Computed values

[GGA-PBE] Fe2VSn (I4/mmm): mean atomic volume = 13.6 Å³/atom; vs observed: Fe2VSn (Fm-3m): volume = 13.23 Å³/atom (diffraction)